Zr3Ti3Hg2 in #155, (10-10)-plane biaxial strain: +2% by PBEsol => density of states within about 0.2 eV of the Fermi level 0.751 states/eV per atom
ScIn2GaO6 in #146, (0001)-plane biaxial strain: -1% by MACE-MPA-0 (machine-learned potential) => volume 11.9 Å³/atom
Ga2AlAs3 in #44, (001)-plane biaxial strain: +2% by PBEsol => volume 23.2 Å³/atom
B2 RuAl in Pm-3m, -2.4% biaxial strain in the (001) plane by MACE-MPA-0 (machine-learned potential) => volume 13.2 Å³/atom [experiment: unstrained RuAl (Pm-3m): volume 13.39 Å³/atom (diffraction)]